DFT (PBEsol) gives V substituting for Mo (site 1 of 2) in CaPbMo2O8 (I-4) (1 in 4) an a of 5.255 Å, a unit-cell parameter c of 11.42 Å, an avg. dopant–NN distance (4 neighbors) of 1.730 Å and a relative change in mean atomic volume of -4.630 %.

DFT (PBE) gives TaAl (R-3m) an a of 2.922 Å and a unit-cell parameter c of 14.08 Å.

Experiment gives MnB (Pnma) a = 5.539, b = 2.962, c = 4.127 Å (single crystal, 295 K, single-crystal X-ray diffraction, on the paper's own axes) and a density of 6.2 g/cm³ (288 K). DFT (PBE) predicts that beta-manganese monoboride has an a of 5.454 Å, a unit-cell parameter b of 2.986 Å, a unit-cell parameter c of 4.116 Å, a mass density of 6.515 g cm⁻³, an average nearest-neighbour interatomic distance of 1.986 Å and a smallest interatomic separation of 1.805 Å.

rev-vdW-DF2 gives SnGeSeTe (Pm) an a of 4.600 Å, a unit-cell parameter b of 4.171 Å, a unit-cell parameter c of 11.61 Å, a mass density of 5.933 g cm⁻³, an average nearest-neighbour interatomic distance of 2.734 Å and a lattice angle β of the conventional cell of 90.57 degrees.

DFT (PBEsol) predicts that InGaAlP3 (P3m1) has an a of 3.956 Å, a unit-cell parameter c of 9.704 Å, a mass density of 3.845 g cm⁻³, an average nearest-neighbour interatomic distance of 2.384 Å and a smallest interatomic separation of 2.345 Å.

As measured, V2Sr3O7 (I4/mmm) has a = 3.839, c = 20.262 Å (single crystal, single-crystal diffraction). DFT (PBEsol) predicts that Ruddlesden–Popper V2Sr3O7 has an a of 3.795 Å and a unit-cell parameter c of 20.19 Å.

PBE+D3(BJ) predicts that a Sb-on-S substitution in vanadium disulfide (P-3m1) (Sb doping level: 25%) has an a of 3.167 Å, a unit-cell parameter c of 6.052 Å, an avg. dopant–NN distance (3 neighbors) of 2.813 Å and a relative change in mean atomic volume of 9.956 %.

PBE+D3(BJ) predicts that ordered ZrSnS1.5Se2.5 (P1) has an a of 3.739 Å, a unit-cell parameter b of 6.470 Å and a unit-cell parameter c of 12.48 Å.

DFT (r2SCAN) predicts that a Pb-on-Sb substitution in pyrite-type platinum diantimonide (Pa-3) (Pb doping level: 6.25%) has an a of 6.518 Å, an avg. dopant–NN distance (4 neighbors) of 2.795 Å and a relative change in mean atomic volume of 0.791 %.

DFT (LDA) predicts that a sheet of ZnIn2S4 has an a of 3.828 Å and a vertical distance between the top and bottom atoms of 9.306 Å.

DFT (PBEsol) predicts that a freestanding sheet of ordered ZrS1.5Te0.5 has an a of 3.670 Å, a unit-cell parameter b of 6.395 Å, an average nearest-neighbour interatomic distance of 2.591 Å, a vertical distance between the top and bottom atoms of 3.352 Å and an average distance d_avg from Te to the 3 nearest atoms of 2.906 Å.

DFT (PBEsol) predicts that Nb2Hf3CN4 (R-3m) has an a of 3.158 Å and a unit-cell parameter c of 38.78 Å.